| Formula | Space group | System | observed | Functional | Remark | Result |
|---|---|---|---|---|---|---|
| TiZrCN | P4mm | vanadium at the zirconium position (next to 5 C and 1 N), 25% V | - | r2SCAN | - | cell length a 3.124 Å; lattice constant c 8.912 Å; ⟨d⟩ from the doped site to its 6 NNs 2.246 Å; ΔV_atom/V_atom -4.184 % |
| chalcopyrite copper indium diselenide(110) surface | I-42d | 6.2 Å film | CuInSe2 (I-42d): ionisation energy 5.65 eV (single crystal, (011) face, photoelectron spectroscopy) | r2SCAN | - | ionization energy 5.3 eV |
| rutile germanium dioxide(110) surface | P4_2/mnm | 6.3 Å film | bulk GeO2 (rutile, P42/mnm): band gap 4.68 eV (10 K, optical absorption) | HSE06@PBE | - | calculated bandgap energy 3.6 eV |
| γ-Fe2SiO4 | Fd-3m | B substituting for Si, 1 in 4 | - | LDA | - | substitution energy E_sub 1.4 eV |
| hexagonal tungsten disilicide(0001) surface | P6_222 | 11.1 Å film | WSi2 (I4/mmm): work function 4.62 eV | LDA | - | electron work function 4.5 eV |
| LiBGeO4(100) surface | I-4 | 9.0 Å film | - | HSE06 | - | calculated minimum direct band gap 5.270 eV |
| Sc5InN6 | P-3m1 | point defect In_Sc^× (site 3 of 3), 36-atom cell | - | HSE06 | - | calculated width of the largest electronic gap close to EF 1.755 eV; calculated energy of the lowest unoccupied state relative to the highest occupied state 1.755 eV |
| GaIn2P2As | Cm | - | - | MACE-MPA-0 (machine-learned potential) | - | K0 64 GPa |
| Li2TaNbO6 | R3 | neutral Li vacancy (site 2 of 2), 40-atom cell, from the pure elements | - | PBEsol | - | defect formation energy 5.2 eV |
| CuGaS2 | P4/mmm | neutral Cu-on-S antisite (next to 2 Cu and 4 Ga), 32-atom cell | - | r2SCAN | - | average outward displacement of the defect's nearest neighbors -0.034 Å; largest displacement of a host atom 0.082 Å |
| RuCoNi2Si8 | P2/m | point defect Zn_Ni (site 2 of 2), 1 in 4 | - | LDA | doubtful: it includes the strain energy of another functional's geometry | substitution energy E_sub 2.7 eV |
| A-lanthanum oxide(0001) surface | - | 18.1 Å film | bulk La2O3 (P-3m1): band gap 6.0 eV (approximate) | HSE06@PBE | - | calculated bandgap energy 5.7 eV |
| Ti2HgSn | Pmmm | Bi substituting for Sn, 25% Bi | - | PBE | - | D(E) averaged from about 0.4 eV below to about 0.4 eV above EF 0.806 states/eV per atom |
| RuNiSi4(101) surface | P4/mmm | 12.8 Å film | - | r2SCAN | - | calculated bandgap energy 0.0 eV |
| Al2B4P5N | Cm | - | - | PET-MAD-S 1.6 (machine-learned potential) | - | cell volume per atom 13 A^3/atom |
| Ga3Al5Sb2As6 | Cm | - | - | PBE | - | mh* (harmonic average over directions) 0.125 m₀; mixing enthalpy with respect to Cm Ga3Al5Sb8 and Cm Ga3Al5As8 16.96 meV per atom |
| PbSnSTe(11-20) surface | R3m | 4.4 Å film | - | PBE | - | ionization energy 4.7 eV |
| Rh3Si2 | - | thin (0001)-oriented layer, about 10 Å thick | - | rSCAN | - | electron work function 4.7 eV |
| TiVSi4 | P2/c | - | - | LDA | - | cell length a 5.790 Å; unit-cell parameter b 4.629 Å; lattice constant c 5.771 Å; D_calc 4.538 g/cm^3; ⟨dNN⟩ 2.459 Å; angle between the a and c axes of the conventional cell 92.41 deg |
| Ag2Ti3TeP6O24 | R3 | point defect Vac_P^× (site 2 of 2), 36-atom cell, from the pure elements | - | r2SCAN | doubtful: it includes the strain energy of another functional's geometry | defect formation energy 13.1 eV |
| TaTiCN | P4/mmm | neutral Ta vacancy, 32-atom cell | - | r2SCAN | - | D(E) averaged from about 0.4 eV below to about 0.4 eV above EF 0.334 states/eV per atom |
| Sc2GaN3(10-10) surface | P-3m1 | 10.8 Å film | - | PBEsol | - | specific surface energy 2.9 J m-2 |
| RuRh5 | C2/m | - | - | PBEsol | - | minimum atomic pair distance r_min 2.645 Å |
| Na4H3F | Pm-3m | - | - | HSE06@PBE | - | calculated bandgap energy 5.0 eV |